First-principles data

compound & symmetry & system & functional & incompressibility [GPa] & measured \\
\hline
cubic Pd (palladium) & Fm$\bar{3}$m, cubic & - & PBE+rVV10L & 181 & bulk modulus = 190 GPa (298 K) \\
cubic LiReO$_{4}$ (lithium perrhenate) & Fd$\bar{3}$m, cubic & - & DFT-r2SCAN & 41 & - \\
Au3NbSe4 & P-43m & - & DFT-PBE & 31 & - \\
monoclinic CuPdOSe & Cm, monoclinic & - & PET-OMat-S (machine-learned potential) & 103 & - \\
hexagonal-diamond germanium & - & - & GFN1-xTB (tight binding) & 70 & Ge (4-coordinated, Fd-3m): bulk modulus = 75 GPa \\
rhombohedral Hg$_{5}$S$_{2}$Se$_{2}$Te & R3m, rhombohedral & - & Stillinger-Weber (force field) & 54 & - \\
orthorhombic CuGaSSe & Ama2, orthorhombic & - & PET-OMAD-S (machine-learned potential) & 72 & - \\
monoclinic IrRu$_{3}$Si$_{4}$ & Pm, monoclinic & - & MACE-MPA-0 (machine-learned potential) & 214 & - \\
Sc2BaSnO6 & R3 & - & MACE-MPA-0 (machine-learned potential) & 125 & - \\
ilmenite-type ZnSiO3 & R-3 & - & DFT-PBEsol & 204 & bulk modulus = 216 GPa (powder, static compression to 12 GPa) \\
monoclinic ordered Mg$_{0.5}$Zn$_{0.5}$Cl$_{2}$ & P2/m, monoclinic & - & PBE+D3(BJ) & 24 & - \\
orthorhombic SrPbHf$_{2}$S$_{6}$ & Amm2, orthorhombic & - & MACE-MPA-0 (machine-learned potential) & 53 & - \\
orthorhombic TaHfWC$_{3}$ & Imm2, orthorhombic & - & MACE-MPA-0 (machine-learned potential) & 352 & - \\
tetragonal ordered InSb$_{0.6}$As$_{0.4}$ & I$\bar{4}$m2, tetragonal & - & PET-OMat-S (machine-learned potential) & 42 & - \\
orthorhombic Ru$_{2}$WVO$_{8}$ & Cmmm, orthorhombic & - & SevenNet-l3i5 (machine-learned potential) & 225 & - \\
trigonal SrCa$_{2}$F$_{6}$ & P$\bar{3}$m1, trigonal & - & PET-MAD-S 1.6 (machine-learned potential) & 80 & - \\
rhombohedral AgBiO$_{2}$ & R$\bar{3}$m, rhombohedral & - & DFT-PBEsol & 98 & - \\
WAl & Cmmm & - & DFT-PBEsol & 209 & - \\
tetragonal CoPd$_{2}$Fe & P4/mmm, tetragonal & - & PET-OMat-S (machine-learned potential) & 153 & - \\
orthorhombic SnTiO$_{3}$ & Imma, orthorhombic & - & MACE-MPA-0 (machine-learned potential) & 159 & SnTiO3 (R-3): bulk modulus = 23 GPa (synchrotron powder diffraction in a diamond anvil cell to 19 GPa) \\
rocksalt titanium carbide & - & - & DFT-PBEsol & 267 & bulk modulus = 242 GPa (cubic, polycrystal, 293 K) \\
cubic PbNbO$_{3}$ & Pm$\bar{3}$m, cubic & - & DFT-PBE & 178 & - \\
fcc titanium & - & - & DFT-PBE & 108 & Ti (P63/mmc): bulk modulus = 110 GPa (polycrystal, 99.0% Ti, annealed bar) \\
bct tin & I4/mmm, tetragonal & initial space group: Immm & DFT-PBEsol & 55 & bulk modulus = 56.65 GPa (body-centered tetragonal, high-pressure phase, extrapolated to zero pressure, diamond anvil XRD) \\